Task: estimate the DFT-r2SCAN result for rhombohedral In2BiSe (R-3m) (keeping the In2BiTe lattice) (remark: without LO-TO splitting).
Answer: highest zone-center phonon frequency 100 cm⁻¹

Task: estimate the MACE-MPA-0 (machine-learned potential) result for KCd2BO3BrCl (R3) (on the lattice of RbCd2BO3BrCl) (remark: without LO-TO splitting).
Answer: highest zone-center phonon frequency 1176 cm⁻¹

Task: estimate the r2SCAN+D3(BJ)-ATM result for orthorhombic Be2PN3 (Cmc21) (uniaxially strained by +1.5% along [001], zero transverse strain) (remark: without LO-TO splitting).
Answer: highest zone-center phonon frequency 1023 cm⁻¹

Q: What does DFT-PBEsol give for monoclinic Rb2ZrCl2Br4 (C2/m) (uniaxially strained by -2% along [010]) (remark: without LO-TO splitting)?
A: The highest zone-center phonon frequency is 302 cm⁻¹.

Experimentally, NO2 (Im-3) at ambient pressure has a highest zone-centre phonon of 1724 cm⁻¹ (Raman).
Task: estimate the r2SCAN+D3(BJ) result for cubic NO2 (Im-3) (under 1 GPa) (remark: without LO-TO splitting).
Answer: highest zone-center phonon frequency 1805 cm⁻¹

Q: What does DFT-PBEsol give for tetragonal BaIn2Ga2 (I4/mmm) (+1.2% equibiaxial strain in (110)) (remark: without LO-TO splitting)?
A: The highest zone-center phonon frequency is 205 cm⁻¹.

Q: What does DFT-PBEsol give for rhombohedral CdHgSeTe (R3m) (+3% equibiaxial strain in (0001)) (remark: without LO-TO splitting)?
A: The highest zone-center phonon frequency is 164 cm⁻¹.

Q: What does r2SCAN+rVV10 give for trigonal TaWSe2Te2 (P3m1) (+1% biaxial (0001) strain at constant perpendicular cell length) (remark: without LO-TO splitting)?
A: The highest zone-center phonon frequency is 269 cm⁻¹.

Q: What does DFT-PBEsol give for LuMoO4Cl (P-1) (remark: without LO-TO splitting)?
A: The highest zone-center phonon frequency is 953 cm⁻¹.

Q: What does B1WC give for cubic double perovskite Cs2InBiCl6 (remark: without LO-TO splitting)?
A: The highest zone-center phonon frequency is 251 cm⁻¹.

Task: estimate the PET-OMat-S (machine-learned potential) result for tetragonal LuCoIrGe2 (I-4m2) (-1.5% equibiaxial strain in (001)) (remark: without LO-TO splitting).
Answer: highest zone-center phonon frequency 299 cm⁻¹

Q: What does DFT-HSE06 give for monoclinic Ba2La2O5 (C2/m) (remark: without LO-TO splitting)?
A: The highest zone-center phonon frequency is 483 cm⁻¹.

Q: What does PET-OMAD-S (machine-learned potential) give for orthorhombic CaCdCu4O6 (Pmm2) (+1.5% equibiaxial strain in (100)) (remark: without LO-TO splitting)?
A: The highest zone-center phonon frequency is 600 cm⁻¹.

Task: estimate the Stillinger-Weber (force field) result for trigonal Cd3HgS2Te2 (P3m1) (uniaxially strained by -1% along [0001]) (remark: without LO-TO splitting).
Answer: highest zone-center phonon frequency 349 cm⁻¹

In the lab, unstrained AgGaO2 (3-layer polytype, R-3m) shows a highest zone-centre phonon of 674 cm⁻¹ (powder, Raman).
Q: What does DFT-PBEsol give for delafossite AgGaO2 (R-3m) (+3% [11-20]/[0001] shear strain) (remark: without LO-TO splitting)?
A: The highest zone-center phonon frequency is 652 cm⁻¹.

Task: estimate the DFT-r2SCAN result for cubic CaV2O4 (Fd-3m) (remark: doubtful: the run may have ended in a false, metastable or unconverged electronic or spin state; without LO-TO splitting).
Answer: highest zone-center phonon frequency 679 cm⁻¹